Simulation summary

NdPt$_{5}$ (space group P6/mmm, #191)
functional: SevenNet-l3i5 (machine-learned potential)
volume: 19 Å3/atom
experiment: volume = 18.12 Å³/atom (diffraction)

Al$_{2}$TeSe (space group R3m, #160)
functional: MACE-MPA-0+D3(BJ) (machine-learned potential)
volume: 27 Å3/atom